Simulation summary

L12 Mn3Ge (Pm-3m) was studied in PBEsol+SOC, where its electronic density of states near the Fermi level (within about 0.2 eV) equals 1.183 states/eV per atom, its largest on-site spin moment equals 2.356 μB and its largest absolute orbital contribution to an atom's magnetic moment equals 0.016 μB. In the lab, it shows an ordered moment of 0.87 μB (powder, for Mn, saturation magnetisation per Mn). Within HSE06, BaLaZnNbO6 (P1) (-2% uniaxial strain along [001]) is found to have a calculated energy gap of 4.9 eV.